DFT results

Sr2InSbN4 (C2/m), (100) slab, film 17.4 angstroms in thickness | DFT (PBE) (remark: doubtful) | work function 1.72 eV
CaGaN (P4/nmm), (100) slab, film 8.8 angstroms in thickness | DFT (PBEsol) | calculated band gap 0.00 eV
beta-gallium monoselenide, two-dimensional crystal, 2 layers thick | PBEsol+D3(BJ)+SOC | ionization energy 5.48 eV; vs measured: GaSe (P-6m2): ionisation energy = 5.4 eV (ultraviolet photoemission in ultrahigh vacuum)
SbTaSe4 (Cm), two-dimensional crystal, 2 layers thick | PBE+D3(BJ) | mean distance to the nearest neighbour 2.618 Å | height between the outermost atoms 9.633 Å | mean spacing of the layers 6.198 Å
strontium dihydride (SrH2) (Fm-3m), (111) slab, film 16.9 angstroms in thickness | HSE06@PBE | calculated smallest direct gap 3.786 eV
ReO3-type tungstia, neutral point defect W_i, 32-atom supercell | DFT (PBE) | largest shift of a host atom 0.122 Å
elemental iron (Fe), (110) slab, slab thickness of about 11 Å | r2SCAN meta-GGA (remark: doubtful) | density of states within about 0.2 eV of the Fermi level 1.677 states/eV per atom
scandium(III) phosphate (ScPO4) (I-4), (100) slab, film 11.4 angstroms in thickness | DFT (PBE) | ionization energy 6.57 eV
Co3Cu (Pm-3m), (111) slab, film 4.1 angstroms in thickness | EAM (force field) | surface energy 1.85 J/m2
ordered In0.5Ga1.5O3 (Cm), neutral point defect v_O (site 3 of 6), 30-atom host supercell, chemical potentials taken from the elemental phases | DFT (PBE) | formation energy 4.02 eV
C15 ZrMo2 (Fd-3m), neutral point defect Mo_Zr, 24-atom supercell | vdW-DF-cx | density of states within about 0.4 eV of the Fermi level 0.726 states/eV per atom
alpha-cristobalite silicon(IV) oxide, (001) slab, film 5.1 angstroms in thickness | HSE06@PBE | calculated smallest direct gap 5.384 eV; vs measured: bulk SiO2 (P42/mnm): optical gap = 8.75 eV (single crystal, 290 K, optical absorption threshold)